Sr3Sn2O7 [Cmcm]
functional: HISS
calculated largest eigenvalue gap in the neighborhood of the Fermi level: 5.406 eV
calculated energy gap between occupied and unoccupied states: 5.406 eV

CuSiO3 [Pmma], Pt substituting for Cu, 1 in 6
functional: sX-LDA
remark: not the ground state; doubtful
calculated largest eigenvalue gap in the neighborhood of the Fermi level: 4.464 eV
expt.: undoped CuSiO3 (dehydrated dioptase, R-3): band gap 3.52 eV (powder, 300 K, UV-VIS reflectance)

Hg2Zn4SeTe5 [Cm], Al substituting for Hg (next to 2 Se and 2 Te), 1 in 6
functional: HSE06
calculated largest eigenvalue gap in the neighborhood of the Fermi level: 1.076 eV
calculated energy gap between occupied and unoccupied states: 0.000 eV

In₂Al₅As₇ (indium aluminum arsenide) [Cm], neutral V(Al) (site 5 of 5), supercell size: 42 atoms
functional: r2SCAN+D4
calculated largest eigenvalue gap in the neighborhood of the Fermi level: 1.463 eV
calculated energy gap between occupied and unoccupied states: 0.000 eV

Rb₄SeTe [R3̄m], neutral V(Rb) (4-fold site), supercell size: 24 atoms
functional: HSE06
calculated largest eigenvalue gap in the neighborhood of the Fermi level: 2.342 eV
calculated energy gap between occupied and unoccupied states: 0.000 eV
net spin magnetic moment per cell: 1 μ_B
largest local spin magnetic moment μ_spin: 0.201 μ_B

LiGaSi₂O₆ clinopyroxene [C2/c]
functional: HSEsol
calculated largest eigenvalue gap in the neighborhood of the Fermi level: 6.379 eV
calculated energy gap between occupied and unoccupied states: 6.379 eV

Bi₂Sb₂Ga₂Te₉, free-standing 2D crystal
functional: HSE06
calculated largest eigenvalue gap in the neighborhood of the Fermi level: 1.261 eV
calculated energy gap between occupied and unoccupied states: 1.261 eV

ZnGa₂O₄ (zinc gallium oxide) [Imma], Al(Zn), 1/4 substitution
functional: HSE06
calculated largest eigenvalue gap in the neighborhood of the Fermi level: 2.933 eV
calculated energy gap between occupied and unoccupied states: 0.000 eV

Na₂SrSnCl₆ (sodium strontium tin chloride) [R3]
functional: HISS
calculated largest eigenvalue gap in the neighborhood of the Fermi level: 5.074 eV
calculated energy gap between occupied and unoccupied states: 5.074 eV

Hf2Zr2TiSe10 [P3m1]
functional: sX-LDA
calculated largest eigenvalue gap in the neighborhood of the Fermi level: 0.497 eV
calculated energy gap between occupied and unoccupied states: 0.497 eV

Na₂PdH₄ (sodium palladium hydride) [I4/mmm]
functional: B3LYP
calculated largest eigenvalue gap in the neighborhood of the Fermi level: 3.900 eV
calculated energy gap between occupied and unoccupied states: 3.900 eV

K₂P₃ (potassium phosphide) [Fddd]
functional: HSE06
calculated largest eigenvalue gap in the neighborhood of the Fermi level: 1.687 eV
calculated energy gap between occupied and unoccupied states: 1.687 eV

GaS (gallium sulfide) [R3̄m], Zr(Ga), 1/14 substitution
functional: r2SCANh
calculated largest eigenvalue gap in the neighborhood of the Fermi level: 1.123 eV
calculated energy gap between occupied and unoccupied states: 0.000 eV
net spin magnetic moment per cell: 1 μ_B
largest local spin magnetic moment μ_spin: 0.468 μ_B
expt.: GaS (3-layer polytype, R-3m): band gap 2.55 eV (film, room-temperature photoluminescence)

BeCd₂HgTe₄ (beryllium cadmium mercury telluride) [Pmm2]
functional: TPSS
calculated largest eigenvalue gap in the neighborhood of the Fermi level: 0.740 eV
calculated energy gap between occupied and unoccupied states: 0.740 eV

SnSb₂Te₄ [R3̄m], Mn(Sn), 1/4 substitution
functional: HSE06
calculated largest eigenvalue gap in the neighborhood of the Fermi level: 0.688 eV
calculated energy gap between occupied and unoccupied states: 0.688 eV
net spin magnetic moment per cell: 5 μ_B
largest local spin magnetic moment μ_spin: 4.645 μ_B

Ca2Al2O5 [Ima2], Pd substituting for Al (4-fold site), 1 in 8
functional: DD-RSH-CAM
remark: doubtful
calculated largest eigenvalue gap in the neighborhood of the Fermi level: 3.654 eV

AuCoF₆ (gold cobalt fluoride), free-standing 2D crystal
functional: HSEsol
calculated largest eigenvalue gap in the neighborhood of the Fermi level: 3.358 eV
calculated energy gap between occupied and unoccupied states: 3.358 eV
largest local spin magnetic moment μ_spin: 3.125 μ_B

In2S3 [R-3c], As substituting for S, 1 in 18
functional: GW (G0W0@r2SCAN)
remark: doubtful
calculated largest eigenvalue gap in the neighborhood of the Fermi level: 0.446 eV
calculated energy gap between occupied and unoccupied states: 0.446 eV
expt.: undoped In2S3 (I41/amd): band gap 2.1 eV

MgZn₇S₄Se₄ [P1]
functional: GW (G0W0@r2SCAN)
calculated largest eigenvalue gap in the neighborhood of the Fermi level: 3.129 eV
calculated energy gap between occupied and unoccupied states: 3.129 eV

InGa3Al4Se8 [P3m1], neutral Ga-on-Se antisite (site 5 of 8), 48-atom cell
functional: M05
calculated largest eigenvalue gap in the neighborhood of the Fermi level: 0.378 eV
calculated energy gap between occupied and unoccupied states: 0.000 eV
net spin magnetic moment per cell: 1 μ_B
largest local spin magnetic moment μ_spin: 0.134 μ_B

Ba₂CuWO₆ (barium copper tungsten oxide) [I4/mmm], N(O) (5-fold site), 1/24 substitution
functional: PBE0
remark: doubtful
calculated largest eigenvalue gap in the neighborhood of the Fermi level: 2.092 eV

SnSe (tin selenide) [I4/m], Bi(Sn), 1/12 substitution
functional: HSE06
calculated largest eigenvalue gap in the neighborhood of the Fermi level: 1.331 eV
calculated energy gap between occupied and unoccupied states: 0.000 eV
expt.: undoped SnSe (Pnma): band gap 0.9 eV (approximate)

Cd3Zn5S5Se3 [P1], neutral S-on-Se antisite (next to 3 Cd and 1 Zn), 32-atom cell
functional: HSE06
calculated largest eigenvalue gap in the neighborhood of the Fermi level: 2.263 eV
calculated energy gap between occupied and unoccupied states: 2.263 eV

double perovskite MgLa₂TiO₆, Lu(La), 1/8 substitution
functional: HSE06
remark: doubtful: the cell isn't fully relaxed
calculated largest eigenvalue gap in the neighborhood of the Fermi level: 5.027 eV
calculated energy gap between occupied and unoccupied states: 5.027 eV

Sn₄PtS₁₀ (tin platinum sulfide) [P3̄m1]
functional: RS-DDH+SOC
calculated largest eigenvalue gap in the neighborhood of the Fermi level: 1.585 eV
calculated energy gap between occupied and unoccupied states: 1.585 eV

ScGaN₂ (scandium gallium nitride) [Cm]
functional: r2SCAN0
calculated largest eigenvalue gap in the neighborhood of the Fermi level: 4.006 eV
calculated energy gap between occupied and unoccupied states: 4.006 eV

cubic perovskite BaZrO₃
functional: mBEEF
calculated largest eigenvalue gap in the neighborhood of the Fermi level: 3.790 eV
calculated energy gap between occupied and unoccupied states: 3.790 eV
expt.: band gap 4.93 eV (powder, diffuse reflectance)

CaTeO₄ [I4₁/a]
functional: LDA
calculated largest eigenvalue gap in the neighborhood of the Fermi level: 2.163 eV
calculated energy gap between occupied and unoccupied states: 2.163 eV

WAlO₄ (tungsten aluminum oxide) [C2/m], Re(W), 1/6 substitution
functional: HSE06
calculated largest eigenvalue gap in the neighborhood of the Fermi level: 1.911 eV
calculated energy gap between occupied and unoccupied states: 1.911 eV
net spin magnetic moment per cell: 1 μ_B
largest local spin magnetic moment μ_spin: 0.513 μ_B

Cd₂HgZnS₄ (cadmium mercury zinc sulfide) [P4̄m2]
functional: r2SCAN
calculated largest eigenvalue gap in the neighborhood of the Fermi level: 1.117 eV
calculated energy gap between occupied and unoccupied states: 1.117 eV

HfTi₂SiO₈ [Cmm2], Bi(Ti) (site 2 of 2), 1/4 substitution
functional: HSE06
remark: doubtful: a missing or small moment may come from starting with too little spin, or none
calculated largest eigenvalue gap in the neighborhood of the Fermi level: 1.173 eV
calculated energy gap between occupied and unoccupied states: 0.000 eV
net spin magnetic moment per cell: 0.000 μ_B
largest local spin magnetic moment μ_spin: 0.000 μ_B

MgLa₂GeO₆ [R3̄]
functional: GW (G0W0@r2SCAN)
calculated largest eigenvalue gap in the neighborhood of the Fermi level: 6.976 eV
calculated energy gap between occupied and unoccupied states: 6.976 eV